DFT results

RbAuSe [Cmcm], -1% biaxial strain in the (001) plane by PET-OMAD-S+D3(BJ) (machine-learned potential) → volume per atom 28 Å³/atom; vs experimental value: unstrained RbAuSe (Cmcm): volume = 31.76 Å³/atom (diffraction)
Ni4Ti3 [R-3, rhombohedral], at 9 GPa by MACE-MPA-0 (machine-learned potential) → volume per atom 13 Å³/atom; vs experimental value: Ni4Ti3 (R-3) at ambient pressure: volume = 13.03 Å³/atom (293 K, diffraction)
Pd5Cu4 [I4/mmm], -1% biaxial strain in the (100) plane by r²SCAN → volume per atom 13 Å³/atom
NbHfLaO6 [P312, trigonal] by GGA-PBEsol → total (electronic + ionic) dielectric constant 28
AuMn5 [P-62m, hexagonal] by GGA-PBEsol → elastic stiffness c13 158.0 GPa, elastic stiffness c44 134.2 GPa, maximum atom-resolved spin moment 0.250 Bohr magnetons, Hill-averaged Poisson ratio 0.297, aggregate compressional wave velocity V_P 6.085 km s⁻¹, polycrystalline transverse sound velocity 3.272 km s⁻¹
In4Fe3Mn [P4/mmm, tetragonal] by LDA (remark: doubtful: it relaxed to a cell whose proportions differ from the given one's by over 8%) → m_L (most magnetic element) 0.039 Bohr magnetons, Hill-averaged Poisson ratio 0.328, aggregate compressional wave velocity V_P 3.989 km s⁻¹, polycrystalline transverse sound velocity 2.017 km s⁻¹, Debye characteristic temperature from elastic data 275.2 K
Bi7Al3Tl2In2 [R3m, rhombohedral] by r²SCAN → calculated density 7.097 g/cc, average nearest-neighbor distance 2.845 Å, unit-cell edge length a 4.674 Å, unit cell dimension c 80.96 Å, average nearest-neighbor distance at the 4-coordinate Bi site 2.874 Å
FeSeO4 [Cmcm] by PBEsol+DMFT (remark: not the ground state) → calculated bandgap 0.0 eV
CuCoAs [P4/nmm, tetragonal] by LDA → magnetization M 0.1 μ_B/atom
Sn2CaSrO6 [P4/mmm, tetragonal] by MACE-MPA-0 (machine-learned potential) → E_f -2.3 eV per atom
Pb4ZnSe5 [R-3m, rhombohedral] by MACE-MPA-0 (machine-learned potential) → volume per atom 28 Å³/atom
Pt5Ge [C2/m, monoclinic] by GGA-PBEsol → E_f -0.2 eV per atom
VKCs2Br6 [Fm-3m, cubic], on the lattice of Cs2KVCl6 by TM → magnetization M 0.2 μ_B/atom
CO2 [P42/mnm], at 2 GPa by vdW-DF3-opt1 → calculated minimum direct band gap 7.220 eV
Be4Mg2Se3Te3 [P3m1, trigonal] by HSE → calculated minimum direct band gap 2.084 eV, directional harmonic mean hole mass ⟨1/m_h*⟩⁻¹ 0.449 m₀
TaBiBa2O6 [C2/m, monoclinic], +1.5% biaxial strain in the (010) plane by HSE → unit-cell edge length a 10.60 Å, unit-cell edge length b 5.963 Å, unit cell dimension c 6.185 Å, calculated density 7.916 g/cc, average nearest-neighbor distance 2.182 Å, shortest bond length from Ba to its first coordination sphere 2.740 Å
C5H9NO6S [P-1, triclinic], +1.5% uniaxial strain along [001] by rVV10 → energy difference ΔE with respect to the unstrained lattice 0.188 meV per atom, applied uniaxial stress (σ > 0 for tension) 0.395 GPa
ZnBa2F6 [I4/mmm, tetragonal], -1% biaxial strain in the (110) plane by AM05 → energy difference ΔE with respect to the unstrained lattice 0.820 meV per atom, average in-plane stress (tensile positive) -0.973 GPa
Ag15P4S16Cl3 [I-43d, cubic], +1.5% biaxial strain in the (110) plane by r2SCANh → calculated minimum direct band gap 2.450 eV
GaAlNAs [Pmm2, orthorhombic], Pmm2 order with 22% unlike pairs by SCAN (remark: doubtful: it includes the strain energy of another functional's geometry) → energy difference ΔE with respect to the Pmm2 arrangement having 44% dissimilar-atom pairs 2.529 meV per atom
SnCdSTe [P1, triclinic] by r²SCAN (remark: doubtful: it includes the strain energy of another functional's geometry) → E_f -0.4 eV per atom
Rb2AgTlF6 [Fm-3m] by HSE → calculated minimum direct band gap 1.940 eV
AlAgSiTe2Se2 [P1, triclinic] by rSCAN (remark: doubtful: it includes the strain energy of another functional's geometry) → energy difference ΔE with respect to the C2 arrangement having 100% dissimilar-atom pairs 10.48 meV per atom
GeO2 [Pbca, orthorhombic] by TPSS → E_f -1.7 eV per atom; vs experimental value: GeO2 (amorphous): formation enthalpy = -128.4 kcal/mol (298 K)